crystal; space group; method; V/N [Å³ per atom]; observed
Y6CuAg2; P-62m; r2SCAN+rVV10; 26.4; -
LaMg3Ag2 intermetallic; P6/mmm; r²SCAN; 23.1; -
strontium hafnium molybdenum oxide (Sr24Hf3MoO32); P4/mmm; r²SCAN; 17.3; -
alpha-CsReO4; I41/amd; r²SCAN; 21.5; -
Rh3Cd2Sn intermetallic; Cmmm; r²SCAN; 16.3; -
Ba3HoCr4(PO4)8; C2; r2SCAN+U; 13.0; -
calcium gallium silicide (Ca2Ga3Si); Pmm2; r²SCAN; 22.2; -
magnesium aluminum carbide (MgAl2C2); P-3m1; r²SCAN; 11.0; -
RuRh7; Fm-3m; r²SCAN; 13.7; -
DyCuIn intermetallic; F-43m; r²SCAN; 22.7; -
LaAsOS2; P4/nmm; rev-vdW-DF2; 20.1; -
chalcopyrite copper gallium sulfide; I-42d; HSE06+D3; 18.2; volume 18.72 Å³/atom (diffraction)
yttrium aluminum nitride (YAl3N4); Cm; LDA; 11.9; -
barium manganese gallium oxide (Ba24Mn7GaO40); I-4m2; r2SCAN+U; 17.3; -
Y3SCl3; R-3; r2SCAN+rVV10; 25.1; -
Y2C electride; R-3m; rev-vdW-DF2; 22.5; volume 22.71 Å³/atom (diffraction)